First-principles data

K₂SnBr₆ (potassium hexabromostannate) [P2₁/c] by PBEsol -> lattice constant a 7.383 Å, lattice constant b 7.579 Å, lattice constant c 12.76 Å, β of the conventional cell 124.9 ° [experiment: a = 7.435, b = 7.437 Å (single crystal, single-crystal X-ray diffraction, on the paper's own axes)]
2H-silicon carbide [P6₃mc], B substitutional on C, substituted fraction x = 1/18 by r2SCAN -> lattice constant a 3.084 Å, lattice constant c 5.082 Å, mean distance from the doped site to its 4 nearest neighbours 1.938 Å, change in volume per atom 1.322 %
LiSrTiH6 [F-43m] by PBEsol -> lattice constant a 7.567 Å
Al4P3As [Amm2], Pb substituting for Al (next to 2 As and 2 P), 25% Pb by LDA -> lattice constant a 3.928 Å, lattice constant b 8.280 Å, lattice constant c 11.07 Å, mean distance from the doped site to its 4 nearest neighbours 2.664 Å, change in volume per atom 8.593 %
trigonal Te [P3121] by PBEsol -> lattice constant a 4.297 Å, lattice constant c 5.950 Å, density 6.682 g/cm³, mean distance to the nearest neighbour 2.904 Å, shortest distance between two atoms 2.904 Å [experiment: a = 4.457, c = 5.927 Å (hexagonal), density 6.25 g/cm³ (metallic, 293 K)]
SnSiO₄ [Pmn2₁] by PBEsol -> lattice constant a 2.963 Å, lattice constant b 9.105 Å, lattice constant c 4.429 Å, density 5.859 g/cm³, mean distance to the nearest neighbour 1.861 Å, mean distance from Sn to its 6 nearest neighbours 2.036 Å
TiSiO₄ (titanium orthosilicate) [C2], N substitutional on O (site 4 of 5), substituted fraction x = 1/24 by PBE -> lattice constant a 9.374 Å, lattice constant b 5.313 Å, lattice constant c 9.294 Å, mean distance from the doped site to its 2 nearest neighbours 1.698 Å, change in volume per atom 2.086 %
orthorhombic calcium bromide by r2SCAN -> lattice constant a 6.587 Å, lattice constant b 6.936 Å, lattice constant c 4.343 Å, density 3.345 g/cm³, mean distance to the nearest neighbour 2.900 Å, mean distance from Br to its 3 nearest neighbours 2.906 Å [experiment: a = 6.584, b = 6.871, c = 4.342 Å (diffraction, on the paper's own axes), density 3.35 g/cm³ (298 K)]